Simulation summary

rhombohedral ReOs3Ir3 in #160 | r2SCAN meta-GGA | volume 14.2 Å³/atom
tetragonal spinel FeCr2O4 | r²SCAN+U | net magnetic moment 0.29 μB/atom; vs expt.: FeCr2O4 (phase not stated): saturation moment per atom 0.12 μB (4.2 K, measured at 10 kOe)
β-GeS2 | r²SCAN+rVV10 | bulk modulus 15 GPa; vs expt.: GeS2 (amorphous): bulk modulus 13.5 GPa
KLiNi6Sb2O12 in C2/m | r²SCAN+U | formation energy -1.50 eV/atom
cubic Tl3Ga5O12 in #230 | r2SCAN meta-GGA | volume 11.7 Å³/atom
Ga3AlO6 in R-3 | HSE06 hybrid DFT | calculated band gap 5.28 eV; vs expt.: Al0.5Ga1.5O3 (alloy, monoclinic beta, C2/m): band gap 5.15 eV (film, XPS energy loss onset)
monoclinic Ca2SbN3 in #12 | r²SCAN+rVV10 | volume 13.3 Å³/atom
cubic Sc2IrCu in #225 | r2SCAN meta-GGA | shear modulus 48 GPa | Young's modulus 129 GPa
triclinic CsTh2I5 in #2 | HSE06 hybrid DFT | calculated band gap 0.65 eV
rhombohedral ScInAl2O6 in #146 | r2SCAN meta-GGA | formation energy -3.02 eV/atom
orthorhombic LiZn2AlO4 in #31 | r²SCAN+rVV10 | net magnetic moment 0.00 μB/atom
trigonal Rb5H4 in #164 | r²SCAN+rVV10 | volume 31.3 Å³/atom
monoclinic LiH2AsO4 in #5 | the RPA on parting layers (on PBEsol's orbitals, with r²SCAN+D4's spacing and relaxation) | exfoliation energy by the RPA 32.0 meV/Å²
rhombohedral Zr19N20 in #160 | r2SCAN meta-GGA | bulk modulus 247 GPa
trigonal InGa6Al5O18 in #143 | r2SCAN meta-GGA | bulk modulus 235 GPa
HfZrN2 in R-3m | r2SCAN meta-GGA | shear modulus 160 GPa | Young's modulus 400 GPa
tetragonal ordered Mg0.5Zn0.5O in #141 | the study of doping limits (r²SCAN+rVV10, against HSE06's band edges) | p-type doping limit above the valence-band top -0.12 eV | n-type doping limit below the conduction-band bottom 0.49 eV
monoclinic VO(SO4) in #9 | r²SCAN+U+rVV10 | volume 11.4 Å³/atom; vs expt.: VO(SO4) (Pnma): volume 11.70 Å³/atom (292 K, diffraction)
cubic Mg3IrO6 in #206 | HSE06 hybrid DFT | calculated least direct gap 1.94 eV
Sc5Hf2Ta3Os10 in I4/mmm, (114) surface | r2SCAN meta-GGA | surface energy 3.17 J/m2
tetragonal ordered Hg0.8Cd0.2Te in #82 | r²SCAN+rVV10 | volume 34.7 Å³/atom
orthorhombic Hf3S in #63, (0 1 0) face | the study of adsorption in BEEF-vdW (on RPBE's structures) | spread of the adsorption energy of H over BEEF-vdW's ensemble 0.08 eV
monoclinic Tc3P in #12 | r2SCAN meta-GGA | density 10.16 g/cm³ | cohesive energy 5.89 eV/atom | states at Fermi level 0.59 per eV per atom
monoclinic ordered Mg0.75Zn1.25PtO4 in #3 | HSE06 hybrid DFT | volume 11.0 Å³/atom